With HSE06, we obtain for La7Ti8Sb9O48 [P3, trigonal] a calculated E_gap of 3.5 eV.

With r2SCAN, we obtain for KMgB3O6 [C2221, orthorhombic] an atomic volume of 14 Å3/atom.

Calculations on Sr2ZnO3 [Pnma, orthorhombic] with r2SCAN yield a ΔHf of -2.5 eV/atom.

Calculations on the (101) surface of Co3NiGe4 [Pm, monoclinic] with r2SCAN yield a surface energy γ of 1.7 J/m2.

Calculations on Co3BeAl2 [P-3m1, trigonal] with r2SCAN yield an incompressibility of 200 GPa.

With optB88-vdW, we obtain for SrCaCuO2I2 [P4nc, tetragonal] an atomic volume of 24 Å3/atom.

With r2SCAN, we obtain for HfSi [Cmcm] a Wulff-shape surface energy Σγ_hkl A_hkl/ΣA_hkl of 1.69 J/m2, a Wulff area fraction of the main facet family of 71 %, a flatness of the minimum-surface-energy crystal shape of 1.03, an elongation of the Wulff shape of 1.14, a sphericity of the Wulff shape of 0.89 and a formation energy E_f of 5 nm NPs of -0.614 eV/atom.

With r2SCAN, we obtain for the (221) surface of L12 FePd3 [Pm-3m] a surface energy γ of 1.8 J/m2.

With r2SCAN, we obtain for Tb3Ni7B2 [P63/mmc] (remark: 4f moments left out) a magnetic moment per atom of 0.0 μB per atom. In experiments on it, the saturation moment per atom is 2.22 μB (4.2 K, at 7 T).

Calculations on a neutral vacant Te site in Sr8SiBi2Te3 [C2, monoclinic] (Te-rich) with r²SCAN+rVV10 yield a formation enthalpy of 4.5 eV.

Calculations on La8Ac3Cr4ThN20 [P4, tetragonal] with r2SCAN yield an atomic volume of 15 Å3/atom.

With HSE06, we obtain for Li2Al7O2N6F [I-4m2, tetragonal] a calculated E_gap of 4.9 eV.

Calculations on the (100) surface of Ba7Nb2O12 [P2/c, monoclinic] with r2SCAN (remark: may be polar) yield a surface energy γ of 1.0 J/m2.

With r²SCAN+rVV10, we obtain for Y2NF3 [I-42d, tetragonal] an incompressibility of 128 GPa.

Calculations on Fe4AlB4 [Immm] with r2SCAN yield an incompressibility of 232 GPa.

With HSE06, we obtain for LiAsTeO6 [P-31c, trigonal] a calculated minimum vertical gap between the valence and conduction bands of 4.93 eV and a calculated electronic band gap Eg with SOC included of 4.72 eV.

Calculations on In at the Sn position in YSnI5 [C2/m, monoclinic] with r²SCAN+rVV10, against HSE06's band edges yield a position of the defect's donor level below E_CBM of 2.12 eV, an acceptor energy level EA measured from the top of the valence band of 1.25 eV, a deepest defect transition level, from the nearer of the VBM and CBM of 1.25 eV, a peak position of the acceptor luminescence band of 1.33 eV and a classical capture barrier height in the configuration coordinate diagram of 0.83 eV.

Calculations on Sb at the Te position in ordered ZnTe0.8Se0.2 [P21, monoclinic] with r²SCAN, against HSE06's band edges yield a deepest defect transition level, from the nearer of the VBM and CBM of 0.52 eV, an acceptor energy level EA measured from the top of the valence band of 0.52 eV, a classical capture barrier height in the configuration coordinate diagram of 2.68 eV and a peak position of the acceptor luminescence band of 1.51 eV.

Calculations on Na3Ga3WO6(AsO4)2 [P321, trigonal] with HSE06 yield a calculated E_gap of 4.7 eV.

With r²SCAN+rVV10, we obtain for the (211) surface of hafnium diantimonide [I4/mcm, tetragonal] a surface energy γ of 1.2 J/m2.

With HSE06, we obtain for ThTa4S8 [P63/mmc, hexagonal] a calculated minimum vertical gap between the valence and conduction bands of 1.13 eV and a calculated electronic band gap Eg with SOC included of 0.92 eV.

With r2SCAN, we obtain for BeRh2O4 [Fd-3m, cubic] an atomic volume of 10 Å3/atom.

Calculations on Sb4Si3O12 [I-43d, cubic] with HSE06 yield a calculated minimum vertical gap between the valence and conduction bands of 5.44 eV and a calculated electronic band gap Eg with SOC included of 5.35 eV.

With r2SCAN, we obtain for the (001) surface of CuZnTi4N3 [Cm, monoclinic] a surface energy γ of 1.2 J/m2.

Calculations on Ta7WSi16 [P222, orthorhombic] with r2SCAN yield a ΔHf of -0.4 eV/atom.

With r2SCAN, we obtain for C16 Zr2Ni [I4/mcm] an atomic volume of 18 Å3/atom. As measured, it has a volume of 18.47 Å³/atom (diffraction).

With r²SCAN+rVV10, we obtain for KBa2Cr4P4 [I4mm, tetragonal] an atomic volume of 24 Å3/atom.

Calculations on MgNi8In3N2 [P2/m, monoclinic] with revTPSS yield a calculated E_gap of 0.0 eV.

With r2SCAN, we obtain for the (0001) surface of HfTi3N4 [P63/mmc] a surface energy γ of 2.4 J/m2.

Calculations on Ba3Si2O7 [P21/c, monoclinic] with r2SCAN yield a phonon frequency ω of the strongest Raman-active mode with ω > 50 cm⁻¹ of 870 1/cm, an absolute Raman efficiency of the dominant line at wavenumbers greater than 50 cm⁻¹ of 27.5 10⁻⁹ per cm and steradian, a differential Raman cross-section per unit volume summed over all non-LO lines above 50 cm⁻¹ of 159.6 10⁻⁹ per cm and steradian, an area fraction of the strongest peak in the Raman spectrum of 17 % and a highest zone-centre vibrational wavenumber excluding the longitudinal-optical (LO) shift of 1000 1/cm.

With HSE06, we obtain for Na6MgScAl3SnO12 [C2, monoclinic] a calculated E_gap of 5.6 eV.

Calculations on the (100) surface of yttrium(III) sulfide [Fddd, orthorhombic] with r²SCAN+rVV10 yield a VBM depth below vacuum of 5.6 eV.